Simulation summary

With HSE06@PBE, we obtain for a freestanding sheet of ordered InSe0.5S0.5 a theoretical min. direct gap of 2.440 eV. Calculations on Hf2Ni3Cu3 [R32, no. 155] with MACE-MPA-0 (machine-learned potential) yield an E_f of -0.32 eV per atom. With PET-OMAD-S (machine-learned potential), we obtain for Na3Zn [Fm-3m, no. 225] a volume of 26.9 Å³ per atom. With DFT-r2SCAN, we obtain for Nb2V3Mo [R-3m] a lattice constant a of 5.123 angstrom, a length of lattice vector c of 12.35 angstrom, a mass density of 7.713 g/cm3, a mean nearest-neighbor separation of 2.681 angstrom, a minimum first-shell distance around Nb of 2.974 angstrom and a d_max from Nb to its first coordination shell of 3.137 angstrom. Calculations on ScGeTe4 [Cmc21, no. 36] (under 6 GPa) with r²SCAN+rVV10 yield a near-Fermi-level density of states (DOS, window half-width ≈ 0.4 eV) of 0.359 states/eV per atom. Calculations on CaCdMo2O8 [I-4] with r²SCAN50 yield a theoretical min. direct gap of 7.495 eV and an optical transition energy (median) of 12.30 eV. Calculations on ordered NiZr0.625Ti0.375 [I4/mmm, no. 139] with PET-MAD-S 1.6 (machine-learned potential) yield a volume of 15.3 Å³ per atom. With DFT-r2SCAN, we obtain for Y6ScInN8 [P2/m] (+0.8% uniaxial strain along [100]) a volume of 14.1 Å³ per atom. Calculations on W2RuCo3 [R-3m, no. 166] with SCAN (remark: doubtful: it includes the strain energy of another functional's geometry) yield an E_f of 0.14 eV per atom. In the lab, Hg2GeTe4 (I-4) shows a band gap of 0.4 eV (polycrystal, Goldsmid-Sharp estimate from the measured Seebeck maximum). Calculations on Hg2GeTe4 [I-4, no. 82] with DFT-r2SCAN yield a theoretical min. direct gap of 0.428 eV. Calculations on BaCa2Zn11 [Immm, no. 71] (+1.12% shear deformation between [001] and [100]) with HISS yield a near-Fermi-level density of states (DOS, window half-width ≈ 0.4 eV) of 0.268 states/eV per atom. Calculations on 1T-niobium disulfide with GFN1-xTB (tight binding) yield a near-Fermi-level density of states (DOS, window half-width ≈ 0.2 eV) of 1.107 states/eV per atom and an average vF of 2.080 10⁵ m/s.